First-principles data

With PET-OMat-S (machine-learned potential), we obtain for a Co2SbAsS2(001) slab (#4) (11.5 Å thick) a surface energy per unit area of 0.77 J/m^2.
Calculations on a Mn atom occupying a Li lattice site (2-fold site) in alpha-Li3N (+1% (0001) epitaxial strain, dopant fraction 1/24) with DFT-PBEsol yield a net spin magnetic moment per cell of 4 μB and a maximum local spin moment of 3.496 μB.
With RPBE, we obtain for ordered Hf0.5Ti0.5N (#123) a density of states N(E) averaged over approximately EF ± 0.4 eV of 0.405 states/eV per atom.
With DFT (LDA), we obtain for the (11-20) surface of CoRu (R-3m) (6.4 Å film) (remark: doubtful: it includes the strain energy of another functional's geometry) a surface energy per unit area of 3.43 J/m^2.
Calculations on InGa2Al2Sb5 (R3m) with DFT-PBE yield a lattice parameter a of 4.459 Å, a lattice parameter c of 54.57 Å, a density of 4.863 g/cm³, a mean distance to the closest neighbouring atom of 2.706 Å and a minimum distance between any two atoms of 2.686 Å.
Calculations on a (110) thin film of CdSe (thickness: approx. 8 Å) with PBE+SOC (remark: doubtful: so small a gap may close between the k-points) yield a computed band gap Eg of 0.10 eV.
Calculations on a Mn3Sn(0001) slab (#194) (4.2 Å thick) with DFT-PBEsol yield a density of states N(E) averaged over approximately EF ± 0.2 eV of 1.384 states/eV per atom, an electron spin polarization in an energy window around EF of 13.44 % and a maximum local spin moment of 2.686 μB.
With r2SCAN+D3(BJ), we obtain for a Sb atom occupying a Te lattice site in InGaSeTe (#160) (1-in-7 replacement) a computed largest gap near EF of 0.643 eV and a computed energy of the lowest unoccupied state relative to the highest occupied state of 0.000 eV.
Calculations on CoCrS2Br2 (#25) with rVV10 yield a volume of 21.3 Å^3/atom.
With DFT-r2SCAN, we obtain for La2Zr2O7 (Fd-3m) a formation energy per atom of -3.80 eV atom⁻¹. In experiments on it, the formation enthalpy is -4102 kJ/mol (powder, 298 K, high-temperature oxide melt drop solution calorimetry).
With AM05, we obtain for an As atom occupying a Si lattice site in ordered MnSi0.75Ge0.25 (#146) (As doping level: 16.7%) a density of states N(E) averaged over approximately EF ± 0.4 eV of 0.858 states/eV per atom, a net spin magnetic moment per cell of 6.547 μB and a maximum local spin moment of 1.169 μB.
Calculations on Ga2AsP (Cm) with PET-OMAD-S (machine-learned potential) yield a formation energy per atom of -0.35 eV atom⁻¹.